Simulation summary

formula & space group & functional & result & lab value \\
\hline
Zr2InC MAX phase & P6_3/mmc & GGA-PBEsol & lattice constant a 3.330 Å; lattice constant c 14.926 Å & a = 3.34, c = 14.91 Å (MAX phase) \\
GdIn3 & Pm-3m & r2SCAN+D4 & volume 24.5 Å³/atom & - \\
ICl & P2_1/c & LAK & formation energy -0.25 eV/atom & formation enthalpy = -8.4 kcal/mol (298 K) \\
LiN3 & C2/m & SCAN & bulk modulus 41 GPa & bulk modulus = 19.1 GPa (equation of state) \\